Simulation summary

Compound, Space group, System, Method, Remark, Result, measured
KMg4PAs2, "P4/mmm, no. 123", at 2 GPa, DFT (r2SCAN), -, V/N 23.2 Å3/atom, -
ordered Hg0.5Zn0.5Te, "Pm, no. 6", -, PET-MAD-S 1.6+D3(BJ) (machine-learned potential), -, V/N 31.2 Å3/atom, -
W3TiC2Ge2, P3m1, -, LDA (VWN), -, density of states N(E) averaged over approximately E_F ± 0.2 eV 0.378 states/eV per atom, -
Ca3Y3As2PS3, Cm, -, DFT (r2SCAN), -, enthalpy of formation -2.08 eV atom⁻¹, -
Sn8GePb7, "P-4, no. 81", -, AM05, -, density of states N(E) averaged over approximately E_F ± 0.4 eV 0.192 states/eV per atom, -
TaCoSi, Cmcm, -, DFT-PBEsol, -, enthalpy of formation -0.71 eV atom⁻¹, -
CS2, "P42/mnm, no. 136", -, r2SCAN+D3(BJ), without LO-TO splitting, highest Γ-point phonon frequency 1543 1/cm, CS2 (Cmce): highest zone-centre phonon 1530 cm⁻¹ (ATR infrared)
ZrO2, Pnma, at 3 GPa, AM05, -, calculated energy gap 4.31 eV, ZrO2 (phase not stated): band gap 5.8 eV (gate oxide)
Y2CoPt, "P4/mmm, no. 123", -, DFT (r2SCAN), -, c12 59.38 GPa; c13 56.74 GPa; c33 165.9 GPa; c44 44.07 GPa; maximum site-projected spin moment 1.473 μ_B; Voigt-Reuss-Hill Poisson ratio ν_VRH 0.279, -
CrGa, "P4/nmm, no. 129", -, MACE-MPA-0 (machine-learned potential), -, V/N 13.8 Å3/atom, CrGa (R-3m): volume 13.78 Å³/atom (diffraction)
Cd4S2SeTe, "P3m1, no. 156", under uniaxial strain of -1% in the [0001] direction, DFT-PBEsol, -, lattice constant a 4.286 Å; unit-cell parameter c 13.84 Å; volumetric mass density 5.433 g cm⁻³; mean nearest-neighbor separation 2.576 Å; minimum first-shell coordination distance d_min of Cd 2.520 Å; longest Cd–X distance (X = first-shell neighbor) 2.800 Å, -
MnIn12, "Im-3, no. 204", at 2 GPa, DFT-PBEsol, -, density of states N(E) averaged over approximately E_F ± 0.4 eV 0.507 states/eV per atom; near-E_F spin polarization -17.93 %; maximum site-projected spin moment 3.344 μ_B, -